Calculated properties

In6 S3 Se2 Te1 (Cm), -2.4% uniaxial strain along [100] by PBE+D3(BJ) -> d_max from S to its first coordination shell 2.571 angstrom, mean lateral strain ε_lat 0.705 %
S6 Te1 W1 (P4/mmm) by r²SCAN (remark: doubtful: it includes the strain energy of another functional's geometry) -> E_form 0.48 eV atom⁻¹
In2 P1 Sb1 (R3m) by PBE -> density of states at the Fermi energy 0.046 states/eV per atom
Sn (Pm-3m) by LDA (remark: doubtful) -> density of states N(E) averaged over approximately EF ± 0.2 eV 0.541 states/eV per atom
NaLiBa2As2 (P-62m), -1.5% biaxial strain in the (10-10) plane by PBE -> mh* (harmonic average over directions) 0.260 m₀, elastic strain energy 2.387 meV per atom, direction-averaged in-plane stress σip (positive for tension) -0.851 GPa
Cd1 S2 Te2 Zn3 (Cmm2), +1.5% uniaxial strain along [001] by PBE0@PBE -> calculated Eg (direct) 2.174 eV
hexagonal ZnTe (P63mc), +2.4% biaxial strain in the (0001) plane, other dimensions held by HSE06 -> calculated energy gap 1.57 eV [observed: ZnTe (P63mc): band gap = 2.3 eV (nanostructure, micro-photoluminescence of single nanowires at room temperature)]
O6 Sn5 (P21/c) by vdW-DF-cx -> average electron effective mass 0.67 m₀
Cs2 N2 S1 Zn3 (P6/mmm) by PBE (remark: doubtful: the gap is so narrow that the bands may be inverted) -> mh* (harmonic average over directions) 0.637 m₀
Ge2 Sc2 Se5 (P-3m1) by r²SCAN (remark: doubtful: it includes the strain energy of another functional's geometry) -> E_form -1.11 eV atom⁻¹
CdIn2SnO6 (P-6m2) by MACE-MPA-0 (machine-learned potential) -> elastic modulus C44 34.24 GPa, Hill-averaged Poisson ratio 0.414
Ge1 N4 Si1 Sn1 (Pm) by PBE+D3(BJ) -> average electron effective mass 0.30 m₀
CaHBr (P4/nmm), -1% biaxial strain in the (001) plane by HSE06 -> calculated energy gap 5.14 eV
S1 Se1 Zn2 (P-4m2) by optB88-vdW -> mean atomic volume 21.5 Å3/atom
Ge2 Hf1 Ru2 Sr1 (Pmn21), +2% uniaxial strain along [010] by PBE (remark: doubtful) -> d_max from Ru to its first coordination shell 3.194 angstrom
NaLiPd6 (C2/m) by r²SCAN -> E_form -0.12 eV atom⁻¹
Se5 Ta1 V1 (I4mm), on the lattice of TaNbSe5 by RPBE -> density of states N(E) averaged over approximately EF ± 0.2 eV 0.565 states/eV per atom, spin polarization P close to the Fermi level 47.93 %, highest spin magnetic moment among all atomic sites 1.060 μB
CuZr (Cm), -2.4% biaxial strain in the (100) plane by PBEsol -> mean atomic volume 16.7 Å3/atom
Sn6MgZnO8, sheet by PBEsol (remark: doubtful) -> valence band maximum below the vacuum level 4.90 eV
C2 Si1 Ti1 (P63mc) by SevenNet-0 (machine-learned potential) -> elastic modulus C44 45.20 GPa, Hill-averaged Poisson ratio 0.345, longitudinal acoustic velocity (polycrystalline average) 8.804 km s⁻¹, polycrystalline transverse sound velocity 4.282 km s⁻¹, ΘD (elastic) 629.9 K
Ta3Mo3Ga2C4 (P3m1) by PBEsol -> E_form -0.43 eV atom⁻¹
Hf2SSe2Te (P3m1), P3m1 order with 30% unlike pairs by PET-OMAD-S (machine-learned potential) (remark: doubtful: it includes the strain energy of another functional's geometry) -> energy relative to the P3m1 ordering with 20% unlike pairs -2.092 meV per atom
Hf1 S1 Si1 (P4/nmm), on the lattice of HfSiSe by PBE+D3(BJ) -> average nearest-neighbour interatomic distance 2.638 angstrom, average S-site bond length (4 nearest neighbors) 2.692 angstrom
β-GaSe by PBE+D3(BJ) -> unit-cell parameter a 3.770 angstrom, c 15.94 angstrom, mass density 5.033 g/cm^3, average nearest-neighbour interatomic distance 2.460 angstrom, d_min(Ga–first shell) 2.443 angstrom, d_max from Ga to its first coordination shell 2.476 angstrom [observed: a = 3.759, c = 16.04 Å (β), density = 5.03 g/cm³ (hexagonal)]
Co3 Cs4 F12 Ni1 (I4/mmm) by PBE+U -> E_form -2.59 eV atom⁻¹
Cd3HgTe4 (Cm), -1% biaxial strain in the (100) plane by PBEsol -> elastic strain energy 1.763 meV per atom, direction-averaged in-plane stress σip (positive for tension) -0.746 GPa
Ge6 Ti1 V1 W1 (P2), +1.2% uniaxial strain along [010] by PBE -> unit-cell parameter a 4.871 angstrom, b 6.781 angstrom, c 4.881 angstrom, mass density 8.533 g/cm^3, average nearest-neighbour interatomic distance 2.650 angstrom, d_min(Ti–first shell) 2.676 angstrom
O4 Ta1 Y1 (P-4m2) by PBE0@PBE -> calculated energy gap 5.04 eV [observed: O4 Ta1 Y1 (P2/c): band gap = 5.1 eV (powder, absorption edge and luminescence excitation)]
Pd3Co (C2/c) by r²SCAN -> density of states N(E) averaged over approximately EF ± 0.2 eV 0.713 states/eV per atom, spin polarization P close to the Fermi level -60.37 %, highest spin magnetic moment among all atomic sites 2.283 μB [observed: Pd3Co (phase not stated): ordered moment = 2 μB (for Co, neutron diffraction)]
cubic LaNiO3 by PET-OMat-S (machine-learned potential) -> mean atomic volume 11.5 Å3/atom [observed: LaNiO3 (R-3c): volume = 11.25 Å³/atom (diffraction)]
RuFe (Pm-3m) by vdW-DF-cx -> mean atomic volume 12.6 Å3/atom
SiSn (P63mc) by r²SCAN -> mean atomic volume 27.2 Å3/atom